Q: What does r²SCAN give for a substitutional Sn impurity at the As site (next to 1 Al and 3 In) in In$_{2}$Al$_{3}$As$_{2}$Sb$_{3}$ [Cm, #8] (1 in 6)?
A: The computed widest gap in the density of states around E$_{F}$ is 0.385 eV and the computed occupied-unoccupied gap is 0.000 eV.

Task: estimate the LDA result for neutral antisite Ni on the Y sublattice in MgCu4Sn-type MgYNi$_{4}$ (24-atom cell, from the pure elements) (remark: doubtful: it includes the strain energy of another functional's geometry).
Answer: E$_{form}$ 3.37 eV

Q: What does r2SCAN+SOC give for CaAl$_{4}$ [I4/mmm, #139]?
A: The DOS within ~0.4 eV of E$_{F}$ is 0.302 states/eV per atom.

Task: estimate the BEEF-vdW result for ScPtSn [F$\bar{4}$3m, #216].
Answer: atomic volume 22.4 Å³ per atom
Measurements on ScPtSn (P-62c) find a volume of 19.13 Å³/atom (diffraction).